Computed values

cubic ZrBaO3, +2.4% uniaxial strain along [111] by LDA => volume 14.5 Å³ per atom; vs experiment: unstrained ZrBaO3 (Pm-3m): volume = 14.73 Å³/atom (diffraction)
orthorhombic MnLu2Sr2O6 [Cmce] by PBE+U => volume 15.7 Å³ per atom
orthorhombic Zr2SrBaO6 [Pmm2], +1.5% biaxial strain in the (001) plane by r²SCAN => volume 14.9 Å³ per atom
orthorhombic Nb2TaSrO6 [Amm2] by PBEsol => volume 12.5 Å³ per atom